Computed values

Compound & Space group & Case & Functional & Remark & Result & measured \\
\hline
Eu2GeSe4 & P21 & - & r²SCAN+rVV10 & - & hole effective mass at 7° from the c axis 47 m_0 & - \\
HRe$_{3}$S$_{4}$ & C2/m, #12 & - & r2SCAN & - & electron DOS mass m$_{de}$ 0.69 m_0; effective density of states in the conduction band at 300 K 1.4e+19 cm^-3; splitting between the lowest and second-lowest conduction bands 0.46 eV; effective hole mass 3.0 m_0; valence-band density-of-states effective mass 3.0 m_0; effective density of states in the valence band at 300 K 1.3e+20 cm^-3 & - \\
Sr2Ag3Sn & Cm & - & r2SCAN & - & elastic constant C$_{44}$ 16.9 GPa; elastic constant C$_{55}$ 17.7 GPa; elastic constant C$_{66}$ 18.5 GPa; elastic constant C$_{15}$ 6.1 GPa; elastic constant C$_{25}$ 9.1 GPa; elastic constant C$_{35}$ -1.8 GPa & - \\
rhombohedral Sr$_2$AgO$_2$Cl & R-3m & - & r2SCAN & - & in-plane (ab) hole effective mass 4.9 m_0 & - \\
CrF$_{4}$Tl & C2/c, #15 & - & r²SCAN+U & - & maximum local spin magnetic moment μ$_{spin}$ within a sphere 2.37 Bohr magnetons; average spin splitting within 1 eV below the valence band maximum 0.040 eV; mean spin splitting ⟨ΔE$_{s}$⟩ of the empty bands (lowest 1 eV) 0.023 eV; energy difference E$_{non}$-AM − E$_{AM}$ between the most stable non-altermagnetic and altermagnetic orders 0.0 meV per magnetic atom & - \\
Ba$_{2}$InMg$_{4}$Sn$_{3}$ & P$\bar{4}$m2, #115 & - & r2SCAN & - & total DOS at the Fermi energy calculated with SOC 0.29 per eV per atom & - \\
IrK$_{2}$O$_{6}$Th & Fm$\bar{3}$m, #225 & - & r2SCAN & - & average volume per atom 14.9 Å3/atom & - \\
C24H16Cl4Hg2N6 & P-1 & - & r²SCAN+rVV10 shifted to the HSE06 gap & - & refractive index at 589 nm for light polarized at 49° to a 1.81; n(589 nm) at 47° from c 2.07; refractive index at 589 nm for light polarized at 43° to a 2.16 & - \\
LuO$_{6}$Pu$_{2}$ & Immm, #71 & - & r2SCAN & - & average volume per atom 12.5 Å3/atom & - \\
PdSc$_{2}$Si$_{3}$ & P6/mmm, #191 & - & r2SCAN & - & N_3d(E$_{F}$) of Sc in states/(eV·Sc atom) 0.84; N_4d(E$_{F}$) of Pd in states/(eV·Pd atom) 0.17; N_3p(E$_{F}$) of Si in states/(eV·Si atom) 0.18 & - \\
CsCu$_{3}$Se$_{4}$Ti & P2$_{1}$/m, #11 & - & r²SCAN+rVV10 & - & calculated slope of the minimum direct gap vs. ln(V/V$_{0}$) 0.93 eV; K 25.8 GPa & - \\
monoclinic PrCoC$_2$ & Cc & - & r2SCAN & - & formation energy per atom -0.28 eV atom⁻¹ & - \\
Ni$_{3}$Se$_{4}$Ta & P$\bar{4}$3m, #215 & - & r2SCAN & - & total DOS at the Fermi energy calculated with SOC 0.32 per eV per atom & - \\
Sc$_{3}$Zr$_{5}$ & Cmmm, #65 & - & r2SCAN & - & unscreened plasma energy of the conduction electrons 3.37 eV; lowest of the three principal unscreened plasma energies 3.21 eV; ħω of the lowest plasmon 7.30 eV; −ε$_{1}$/ε$_{2}$ at 633 nm 0.35; absorptance averaged over the solar spectrum in the opaque limit 38 %; daylight transmission at 10 nm thickness 29 % & - \\
InIr$_{3}$Te$_{5}$ & P2/m, #10 & 193Ir Mössbauer spectroscopy & r2SCAN & - & site-averaged isomer shift δ$_{IS}$ (rel. to Ir metal) -0.71 mm/s & - \\
Ag$_{3}$Ba$_{2}$Pt & Fmmm, #69 & - & r2SCAN & - & average volume per atom 28.4 Å3/atom & - \\
CsF$_{2}$ISn & Pm, #6 & - & r²SCAN+SOC & - & r2SCAN band gap with spin-orbit coupling 3.06 eV & - \\
C$_{13}$H$_{14}$N$_{2}$O$_{4}$S$_{2}$ & P2$_{1}$, #4 & - & r²SCAN+rVV10 & - & m$_{h}$* (∥ b) 1.5 m_0 & - \\
AsLa$_{2}$Se & R$\bar{3}$m, #166 & - & r²SCAN+rVV10 & - & magnitude of the As quadrupole coupling constant 8.23 MHz; position of the highest-frequency peak in the arsenic NQR spectrum 4.11 MHz; electric field gradient (EFG) V$_{zz}$ at selenium nuclei -1.17 ×10²¹ V/m²; η of the EFG at Se 0.00 & - \\
F$_{6}$H$_{8}$N$_{2}$Re & P$\bar{3}$m1, #164 & - & r²SCAN+rVV10 & - & mean atoms-in-molecules (AIM) basin volume for N 13.8 Å³; mean atoms-in-molecules (AIM) basin volume for H 2.3 Å³; mean atoms-in-molecules (AIM) basin volume for Re 11.4 Å³; mean atoms-in-molecules (AIM) basin volume for F 14.0 Å³ & - \\
CoGe & P63/mmc & - & r2SCAN & metallic, and in good metals electrons carry most of the heat & ratio of bulk modulus to shear modulus 2.64; v$_{l}$ 5.63 km s⁻¹; shear-wave speed c$_{s}$ 2.82 km s⁻¹; average elastic wave velocity v$_{m}$ 3.17 km s⁻¹; Debye temperature (Θ$_{D}$) 397 K; minimum lattice thermal conductivity 1.1 W/(m·K) & CoGe (P213): Debye temperature = 403 K (calorimetric, T^3 term of the low-temperature heat capacity) \\
C$_{17}$H$_{14}$FNO$_{3}$ & P2$_{1}$, #4 & - & r²SCAN+rVV10 shifted to the HSE06 gap & - & refractive index n$_{b}$ at 589 nm 1.69; n(589 nm) at 26° from c 1.70; refractive index at 589 nm for light polarized at 18° to a 1.84 & - \\
Br$_{2}$Cl$_{4}$OsRb$_{2}$ & Fmmm, #69 & - & r²SCAN+rVV10 shifted to the HSE06 gap & - & index of refraction for a-polarized light (589 nm) 2.18; refractive index n$_{b}$ at 589 nm 2.14; c-axis refractive index at 589 nm 1.96 & - \\
CrK$_{3}$O$_{9}$W$_{2}$ & P$\bar{3}$m1, #164 & - & r²SCAN+U shifted to the HSE06 gap & - & n$_{o}$(589 nm) 2.37; c-axis refractive index at 589 nm 2.35 & - \\